Computed values

DFT-r2SCAN gives NaCdP (P4/nmm) a static dielectric constant κ of 20.9.
r2SCAN+rVV10 gives spinel Y2MgSe4 a volume per atom of 27.8 Å3/atom.
r2SCAN+D4 predicts that BiCl3 (R-3c) has a smallest energy separation to the next band among states near the valence band maximum of 1.08 eV, a hole effective mass in the lightest direction of 0.44 m_0, a hole effective mass in the heaviest direction of 0.45 m_0, an energy separation to the next band at the valence band maximum of 1.21 eV, a mean effective mass m* of the heavier charge carrier of 0.57 m_0 and an electron–hole mass asymmetry (larger mean mass divided by smaller) of 1.27.
DFT-r2SCAN gives Mo2P (Amm2) a volume per atom of 14.8 Å3/atom.
DFT-PBEsol predicts that LaRhP (P-6m2, #187) has a volume per atom of 20.1 Å3/atom.
r2SCAN+rVV10 predicts that NaLuF4 (Cmc21) has a ρ of 4.69 g/cm^3 and a cohesive energy of 5.39 eV/atom.
r2SCAN+rVV10 predicts that Zr5Te4 (I4/m, #87) has a transport spin polarisation P_t (negative for minority spin) of 0.0 %, an RMS Fermi velocity v_F,rms of 3.04 10⁵ m/s, a minimum plasma energy ħω_p over all directions of 2.42 eV, a resistivity scaling figure of merit ρ_0 × λ of 25.1 10⁻¹⁶ Ω m², a ρ_0λ along the optimal transport axis of 24.6 10⁻¹⁶ Ω m² and a ρ_0λ along the worst transport axis of 26.3 10⁻¹⁶ Ω m².
linear response in PBEsol predicts that KHg2Tl2 (I4/mmm) has an electron-phonon coupling parameter λ_el-ph of 1.81.
r2SCAN+rVV10 predicts that HgIn2Se2 (P6_3/mmc, #194) has a ρ of 6.38 g/cm^3 and a cohesive energy of 2.76 eV/atom.
DFT-r2SCAN gives LuPtSn (Pnma, #62) a magnetic moment per atom of 0.00 Bohr magnetons per atom.
DFT-PBEsol predicts that LiNi2Be (Fm-3m, #225) has a ρ of 5.98 g/cm^3 and an electronic density of states at the Fermi level N(E_F) of 0.33 per eV per atom.
phonons alone in PBEsol, at 300 K predicts that YbHg2 (P6/mmm, #191) has a 300 K mean free path of conduction electrons of 7.1 nm.
DFT-r2SCAN predicts that MgZrIr2 (P4/mmm, #123) has a volume per atom of 16.2 Å3/atom.
DFT-HSE06 gives tetragonal double perovskite Sr2CdWO6 (I4/m, #87) a magnetic moment per atom of 0.00 Bohr magnetons per atom.
DFT-HSE06 gives KHgAs (Cmcm, #63) a theoretical lowest direct bandgap of 1.49 eV. Experimentally, KHgAs (P63/mmc) has a band gap of 0.14 eV (single crystal, thermal activation fit of resistivity).
DFT-r2SCAN predicts that Lu4ReRu (P4/mmm, #123) has a volume per atom of 22.9 Å3/atom.